Simulation summary

formula; symmetry; expt.; functional; remark; mean atomic volume [Å³/atom]
In3B2P2As3; No. 44; -; GGA-PBEsol; doubtful: it relaxed to a cell whose proportions differ from the given one's by over 8%; 20.5
Ru3Co2Ni2; No. 166; -; GGA-PBEsol; -; 11.8
Pt3Ag7; Pmm2; -; PET-OMAD-S (machine-learned potential); -; 16.0
BaPtGa; P4/nmm; -; GGA-PBEsol; -; 24.4
VB3; No. 12; -; GGA-PBEsol; -; 7.6
MgBe2P2; P-3m1; -; r²SCAN; -; 14.3
GaAl4P4As; No. 8; -; GGA-PBEsol; -; 20.9
CdZnSeTe; No. 8; -; Stillinger-Weber (force field); -; 27.8
Ag2Zn2InGaS6; P1; -; PET-OMAD-S (machine-learned potential); -; 21.3
InAl3Sb4; No. 8; -; PET-OMAD-S (machine-learned potential); -; 30.4
CsNiI3; No. 194; volume 36.41 Å³/atom (100 K, diffraction); r²SCAN+rVV10; not the ground state; 36.9
CoPd2; No. 12; -; MEAM (force field); -; 13.6